Calculated properties

formula & space group & system & functional & remark & result & expt. \\
\hline
In2Si2O7 & C2/m & - & PBE & - & V/N 12.5 A^3/atom & volume 11.89 Å³/atom (300 K, diffraction) \\
Ge$_{2}$Si(0 0 1) & C2/c & d$_{slab}$ = 12.9 Å, hydrogen termination & r2SCAN & - & electron affinity χ 3.50 eV & - \\
AgCl & - & (001) film, about 11 Å thick, with Cu for the outermost Ag & PBE+D3 & - & ionization energy 5.11 eV & - \\
PdPt$_{3}$Si$_{4}$ & P2$_{1}$/m & - & PBE & doubtful: it includes the strain energy of another functional's geometry & formation enthalpy -0.61 eV atom⁻¹ & - \\
α-OSn & - & 2D slab, 3 layers thick & LDA & - & ionization energy 4.57 eV & OSn (P4/nmm): ionisation energy 4.65 eV (film, p-type, measured in air, photoelectron spectroscopy in air) \\
CoNiSi$_{4}$ & R-3m & - & LDA & - & V/N 12.3 A^3/atom & - \\
Cu$_{3}$Sn & P6$_{3}$/mmc & neutral Cu-on-Sn antisite defect, 24-atom supercell & r2SCAN+SOC & - & DOS within ~0.4 eV of E$_{F}$ 0.284 states/eV per atom & - \\
Na3SbO4 & P2/c & - & LAK & doubtful: it includes the strain energy of another functional's geometry & formation enthalpy -1.94 eV atom⁻¹ & Na3SbO4 (phase not stated): formation enthalpy -352 kcal/mol, or -1.91 eV/atom (298 K) \\
Cd3SSeTe & P3m1 & neutral Te-on-S antisite, 24-atom cell, from the pure elements & PBEsol+D3(BJ) & doubtful: it includes the strain energy of another functional's geometry & defect formation energy 0.24 eV & - \\
CoFe(11-20) & P-6m2 & t$_{film}$ = 4.9 Å & EAM (force field) & - & surface energy σ 2.02 J/m2 & - \\
Zr2CN & C2/m & - & PET-OMat-S (machine-learned potential) & - & V/N 12.6 A^3/atom & - \\
tetragonal F$_{2}$HK & - & Rb at the K position, sublattice concentration 1/8 & MACE-MPA-0 (machine-learned potential) & - & substitution energy 0.12 eV & - \\
AlO$_{4}$P & I-4 & Ge at the P position, sublattice concentration 1/5 & PBE & - & calculated width of the largest electronic gap close to E$_{F}$ 5.291 eV; calculated HOMO-LUMO energy gap ΔE$_{HL}$ 0.000 eV & undoped AlO4P (phase not stated): optical gap 8.1 eV \\
KMgN$_{2}$Sc & P-4m2 & Sb at the Mg position, sublattice concentration 1/8 & PBEsol & - & mean distance between the dopant and its 4 nearest neighbours 2.242 angstrom; ΔV/V (per-atom volumes) 4.223 % & - \\
BiMn(11-20) & P6$_{3}$/mmc & t$_{film}$ = 8.3 Å & LDA & - & net magnetization 1.65 μB/atom & - \\
L12 FeNi$_{3}$ & - & - & PBEsol & - & crystallographic density D$_{x}$ 9.077 g cm⁻³; mean nearest-neighbour distance 2.466 angstrom; unit-cell edge length a 3.488 angstrom; mean Fe–neighbor distance (12 nearest neighbors) 2.466 angstrom; mean Ni–neighbor distance (12 nearest neighbors) 2.466 angstrom & a = 3.545 Å (AuCu3 I type (L1_2)) \\
Pt$_{2}$Se$_{6}$Zr & P-3m1 & I at the Se position (site 2 of 3), sublattice concentration 1/24 & LDA & - & DOS within ~0.4 eV of E$_{F}$ 0.291 states/eV per atom & - \\
CrMnTe$_{2}$ & R3m & - & MACE-MPA-0 (machine-learned potential) & - & bulk modulus B$_{0}$ 37 GPa & - \\
AlInO$_{3}$ & C2/m & - & PBE & doubtful & directional harmonic mean hole mass ⟨1/m$_{h}$*⟩⁻¹ 0.894 mₑ & - \\
GaInSeTe & R3m & 2D slab, 3 layers thick & r2SCAN+D3(BJ) & doubtful & electron effective mass 0.16 mₑ & - \\
L10 NiPd & P4/mmm & - & PBE & - & DOS within ~0.4 eV of E$_{F}$ 1.518 states/eV per atom; spin polarization near E$_{F}$ -65.55 %; maximum local spin moment 0.816 Bohr magnetons & - \\
BiInNi$_{2}$(1 0 0) & Pmn2$_{1}$ & t$_{film}$ = 8.1 Å & PBEsol & - & vacuum work function 4.33 eV & - \\
Se$_{2}$Te$_{3}$Zn$_{5}$(11-20) & R3m & t$_{film}$ = 6.3 Å & PBEsol & - & surface energy σ 0.35 J/m2 & - \\
Ge$_{2}$O$_{8}$SiSn & Immm & - & rigid-ion Morse (force field) & - & V/N 9.8 A^3/atom & - \\
Al$_{3}$CoIrNi & P4mm & neutral Ni vacancy defect, vs. pure elements, 24 atoms/cell & PET-OMat-S (machine-learned potential) & - & defect formation energy 1.25 eV & - \\
BiSbSnTe$_{4}$ & R3m & 2D slab, thickness 1 layer & rev-vdW-DF2 & - & ionization energy 5.21 eV & - \\
Nb & I4/mmm & neutral interstitial Nb, biaxially strained by +1.5% in the (001) plane, supercell of 32 atoms, pure-element chemical potentials & PET-OMat-S (machine-learned potential) & - & defect formation energy 5.30 eV & - \\
AsCd$_{2}$P$_{3}$ & C2 & neutral P vacancy defect (next to 2 P), vs. pure elements, 24 atoms/cell & PBEsol & - & defect formation energy 1.89 eV & - \\
BaO$_{6}$SrZr$_{2}$ & Cmcm & - & r2SCAN & - & crystallographic density D$_{x}$ 5.793 g cm⁻³; mean nearest-neighbour distance 2.225 angstrom; unit-cell edge length a 8.303 angstrom; lattice parameter b 8.366 angstrom; lattice parameter c 8.309 angstrom; mean Zr–neighbor distance (6 nearest neighbors) 2.103 angstrom & - \\
C54 Si$_{2}$Ti & Fddd & - & LDA & - & V/N 13.6 A^3/atom & volume 14.14 Å³/atom (diffraction) \\
Al$_{2}$ClF$_{5}$ & I4/mmm & - & r2SCAN & doubtful: the cell and its end members may not have kept one structure & energy of mixing ΔE$_{mix}$ (reference states: AlF$_{3}$ and AlCl$_{3}$, both in space group Pm-3m) 84.95 meV/atom & - \\
CaMoO4 & I41/a & (001) surface, 13.8 Å film & r2SCAN & - & calculated energy gap 3.75 eV & bulk CaMoO4 (I41/a): band gap 4.76 eV (single crystal, optical absorption edge) \\